MgYCu2 [Fm-3m, cubic]
functional: DFT-HSE06
volume: 18.6 Å³ per atom

Na2LiInI4 [I4/mmm, tetragonal]
functional: SCAN
volume: 34.6 Å³ per atom

SiTe2 [Ibam, orthorhombic]
functional: HSE06+D3
volume: 36.5 Å³ per atom

LaCu2Ga3 [P6/mmm, hexagonal], -1.6% (10-10) biaxial strain
functional: DFT-PBEsol
volume: 16.6 Å³ per atom

rhombohedral beta-CuCNS, +1% [11-20] uniaxial strain
functional: optPBE-vdW
volume: 17.8 Å³ per atom
lab value: unstrained CuCNS (Pbca): volume = 16.53 Å³/atom (diffraction)

CaZnPH [R-3m]
functional: DFT-PBEsol
volume: 16.1 Å³ per atom

Fe5NiGa2 [I4/mmm, tetragonal], -1% (100) biaxial strain
functional: r²SCAN+rVV10
volume: 11.7 Å³ per atom

chalcopyrite MgSiAs2, -1.5% (001) biaxial strain
functional: DFT-PBEsol
volume: 23.1 Å³ per atom

Na2LiRhCl6 [R3], +1.6% uniaxial strain along [0001]
functional: r²SCAN+rVV10+SOC
volume: 23.0 Å³ per atom

InLuZn [P-62m]
functional: HISS
volume: 21.4 Å³ per atom

YV2Ga2 [I4/mmm]
functional: OFR2
volume: 17.1 Å³ per atom

Zr6Cr3Ir2Pd [Cmmm]
functional: SevenNet-0 (machine-learned potential)
volume: 17.5 Å³ per atom

Ag4CuGaAs [P4/mmm, tetragonal]
functional: DFT-HSE06
remark: doubtful: it relaxed to a cell whose proportions differ from the given one's by over 8%
volume: 17.8 Å³ per atom

CaAlSiN3 [P21]
functional: DFT-PBEsol
volume: 11.7 Å³ per atom

Ce3InN [Pm-3m, cubic]
functional: DFT-PBEsol
volume: 22.7 Å³ per atom

CoBi2O6 [P-31m, trigonal]
functional: DFT-PBEsol
volume: 12.3 Å³ per atom